According to rev-vdW-DF2, HfPtSSe3 (space group P3m1) has an enthalpy of formation of -0.97 eV atom⁻¹. According to SevenNet-l3i5 (machine-learned potential), NiPdSi2 (space group P2_1/m) has a G_Hill of 33.71 GPa and a modulus of elasticity (Hill average) of 94.36 GPa. At the DFT (PBEsol) level, Y2GeSiO7 (space group Cm) (+2% [001] uniaxial strain) (remark: doubtful) shows an orientationally averaged effective hole mass (harmonic average) of 3.402 m_0. According to DFT (PBE), Mo2SSe3 (space group P3m1) ((0001) in-plane biaxial strain of -1.5%) has a computed band gap of 0.70 eV. When LaZnAsO (tetragonal ZrCuSiAs-type, P4/nmm) at ambient pressure is measured, the band gap is 1.5 eV (quoted from earlier work). According to HSE06 hybrid DFT, LaZnAsO (space group P4/nmm) (under 4 GPa pressure) has a computed band gap of 1.18 eV. Experimentally, unstrained MoN (P63mc) has a = 5.737, c = 5.619 Å (diffraction). Experimentally, unstrained MoN (hexagonal) has a density of 9.2 g/cm³ (298 K). At the DFT (PBEsol) level, delta-MoN (space group P63mc) (+2% biaxial strain in the (0001) plane) shows an a of 5.794 angstrom, a c lattice constant of 5.547 angstrom, a volumetric mass density of 9.060 g/cc, a nearest-neighbor distance averaged over all atoms of 2.138 angstrom, a minimum first-shell coordination distance d_min of Mo of 2.125 angstrom and a largest Mo–ligand distance in the first coordination shell of 2.215 angstrom. At the DFT-LDA level, SnGeS2 (space group Cm) shows a volume per atom of 20.8 Å³ per atom. According to DFT (PBEsol), Mg4GaSb (space group R-3m) has a volumetric mass density of 3.337 g/cc, a nearest-neighbor distance averaged over all atoms of 2.736 angstrom, an a of 4.625 angstrom, a c lattice constant of 23.26 angstrom and a ⟨d⟩ from the Ga site to its 8 NNs of 2.740 angstrom. According to LAK, GaAl2As3 (space group P3m1) has a volume per atom of 23.6 Å³ per atom. At the DFT (PBE) level, ZrSSe (space group R3m) (at the lattice parameters of SnSSe) (remark: doubtful: differences from other cells or methods may come from unequal k-meshes, smearings or other settings) shows a G_Hill of 22.90 GPa, a modulus of elasticity (Hill average) of 55.43 GPa, a single-crystal elastic constant C11 of 66.79 GPa, a single-crystal elastic constant C12 of 16.91 GPa, a single-crystal elastic constant C13 of 12.65 GPa and a single-crystal elastic constant C33 of 69.05 GPa. At the optB88-vdW level, VNb2TaC4 (space group R3m) shows an average DOS within approximately ±0.2 eV of the Fermi level of 0.405 states/eV per atom. At the DFT (PBEsol) level, Au9InSn2 (space group P2) ((001) in-plane biaxial strain of +2.4%) (remark: doubtful) shows an energy difference ΔE with respect to the unstrained lattice of 6.050 meV atom⁻¹. According to r2SCAN meta-GGA, BaPbZrSnO6 (space group P4mm) (under 5 GPa pressure) has an a of 4.117 angstrom, a c lattice constant of 8.195 angstrom, a volumetric mass density of 7.775 g/cc, a nearest-neighbor distance averaged over all atoms of 2.185 angstrom and a ⟨d⟩ from the Sn site to its 6 NNs of 2.044 angstrom. According to r2SCAN meta-GGA, GaAl5N3As3 (space group P3m1) has a volumetric mass density of 4.063 g/cc, a nearest-neighbor distance averaged over all atoms of 2.079 angstrom, an a of 3.533 angstrom, a c lattice constant of 17.82 angstrom and a ⟨d⟩ from the N site to its 4 NNs of 2.054 angstrom. According to DFT (PBE), Co3In2Te2 (space group R-3m) (spin-paired calculation) (remark: doubtful: it includes the strain energy of another functional's geometry) has a relative energy (reference: run with ferromagnetic initial moments) of 29.60 meV per Co atom. According to PBE0@PBE, Na2AlInSi4O12 (space group C2) ((001) in-plane biaxial strain of -1.2%) has a computed smallest valence-to-conduction band gap at the same k-point of 7.060 eV. At the DFT (PBE) level, Tm3Mn3Sb4 (space group Fdd2) shows a volume per atom of 23.1 Å³ per atom. According to CHGNet 0.3.0 (machine-learned potential), TiBiLa2O6 (space group R3) has a B_0 of 78 GPa. According to PBE0, Cs2NaCoF6 (space group R-3m) ((0001) in-plane biaxial strain of +0.5%) has a computed band gap of 4.68 eV. When SiO2 (P42/mnm) is measured, the optical gap is 8.75 eV (single crystal, 290 K, optical absorption threshold). According to GW (G0W0 from PBE), stishovite (SiO2) (space group P4_2/mnm) has a computed smallest valence-to-conduction band gap at the same k-point of 7.553 eV. According to DFT (PBE), InBAsSb (space group R3m) has a G_Hill of 36.71 GPa, a modulus of elasticity (Hill average) of 91.86 GPa, a single-crystal elastic constant C11 of 106.4 GPa, a single-crystal elastic constant C12 of 36.58 GPa, a single-crystal elastic constant C13 of 29.96 GPa and a single-crystal elastic constant C33 of 152.2 GPa. According to r2SCAN meta-GGA, In3Cu5O4 (space group C2) has an enthalpy of formation of -0.53 eV atom⁻¹. At the DFT (PBE) level, cubic double perovskite MgSr2TeO6 shows a m_e* of 0.36 m_0. At the MACE-MPA-0 (machine-learned potential) level, Ca4CTeI2 (space group C2/m) shows an enthalpy of formation of -1.07 eV atom⁻¹.